DFT results

At the PBEsol level, In4Sb3N (space group P-43m) shows a volume of 28.8 Å³/atom.
At the PBEsol level, YSc3Si6N8O6 (space group Cm) shows a volume of 11.1 Å³/atom.
At the PBEsol level, monoclinic InGaO3 shows a volume of 12.4 Å³/atom. When InGaO3 (P63/mmc) is measured, the volume is 11.42 Å³/atom (diffraction).
At the PET-MAD-S 1.6 (machine-learned potential) level, CuInW2O8 (space group C2/c) shows a volume of 11.6 Å³/atom. Experiment gives it a volume of 11.68 Å³/atom (diffraction).
According to PET-OMat-S (machine-learned potential), potassium aluminum molybdate (KAlMo2O8) (space group P-3m1) has a volume of 16.6 Å³/atom.
At the PBEsol level, beta-germanium nitride (space group P6_3/m) shows a volume of 12.4 Å³/atom.
According to PBEsol, In2GaAs3 (space group P3m1) has a volume of 26.4 Å³/atom.
At the PET-OMAD-S (machine-learned potential) level, Li3Ag2 (space group P4/mmm) shows a volume of 15.8 Å³/atom.
According to r²SCAN, ScGaY2N4 (space group Pm) has a volume of 15.3 Å³/atom.
According to GFN1-xTB (tight binding), CSi3 (space group C2/m) has a volume of 16.5 Å³/atom.
According to PBEsol, ReRu3 (space group P6_3/mmc) has a volume of 13.6 Å³/atom.
According to PBEsol, Cs4SnGeI7Cl5 (space group P1) has a volume of 38.2 Å³/atom.
At the LDA level, In2GaTe3 (space group Immm) shows a volume of 27.3 Å³/atom.
According to PBEsol, Mn2CoNi (space group P4/mmm) has a volume of 11.5 Å³/atom.
At the SevenNet-0 (machine-learned potential) level, ceria (CeO2) (space group Fm-3m) shows a volume of 13.6 Å³/atom. Experimentally, CeO2 (Fm-3m) has a volume of 13.19 Å³/atom (295 K, diffraction).
According to PBE+D3(BJ), CrNbS4 (space group Cm) has a volume of 16.9 Å³/atom.
At the r²SCAN level, aluminum antimonide (AlSb) (space group F-43m) shows a volume of 29.5 Å³/atom. As measured, it has a volume of 28.86 Å³/atom (diffraction).
At the rigid-ion Morse (force field) level, BST50 (BaSrTi2O6) (space group Fm-3m) shows a volume of 12.5 Å³/atom.
According to MACE-MPA-0 (machine-learned potential), CdSnP2 (space group R3m) has a volume of 26.5 Å³/atom.
At the PBEsol level, CuInSSe (space group P3m1) shows a volume of 22.6 Å³/atom.
According to r²SCAN+D3(BJ), HfTiSn2S5Se3 (space group Pm) has a volume of 23.3 Å³/atom.
At the LDA level, ordered BaTe0.5S0.5 (space group P4/mmm) shows a volume of 36.2 Å³/atom.
According to SevenNet-0 (machine-learned potential), Ti2Ta2NbVC6 (space group Amm2) has a volume of 10.6 Å³/atom.
At the LDA level, ordered W0.5Mo0.5Se2 (space group C2/m) shows a volume of 19.8 Å³/atom.